First-principles data

## cubic CsPbCl3 (Pm-3m)
revTPSS results
volume per atom: 37.2 A^3/atom
experiment: volume 35.22 Å³/atom (diffraction)

## Rh2Si (Pnma)
HSE06 results
volume per atom: 12.9 A^3/atom

## YNiAl (P-62m)
rev-vdW-DF2 results
volume per atom: 18.0 A^3/atom

## PrNi (Cmcm)
rVV10 results
volume per atom: 22.9 A^3/atom
experiment: volume 22.06 Å³/atom (diffraction)

## K2Si2O5 (Cc)
revTPSS results
volume per atom: 15.8 A^3/atom
experiment: volume 15.15 Å³/atom (150 K, diffraction)

## Na2SrGeS4 (R3c)
optB86b-vdW results
volume per atom: 23.1 A^3/atom
experiment: volume 23.15 Å³/atom (296 K, diffraction)

## alpha-ThSi2-type LaSi2
PBEsol results
volume per atom: 21.0 A^3/atom

## LuAu2 (I4/mmm)
PBE0 results
volume per atom: 20.0 A^3/atom